{"compound": "Ca2CuO3", "space_group": "Immm", "system": "at 10 GPa", "method": "MACE-MPA-0 (machine-learned potential)", "cell volume per atom [Å^3/atom]": 12.0, "lab value": "Ca2CuO3 (Immm) at ambient pressure: volume 12.56 Å³/atom (diffraction)"}
{"compound": "MgNbCu2", "space_group": "#225", "method": "PET-OMat-S (machine-learned potential)", "shear modulus (VRH average) [GPa]": 48.43, "polycrystalline Young's modulus (Hill) [GPa]": 128.0, "elastic constant C11 [GPa]": 154.3, "elastic constant C12 [GPa]": 101.9, "elastic constant C44 [GPa]": 72.98, "Poisson's ratio from the Hill-averaged bulk and shear moduli": 0.321}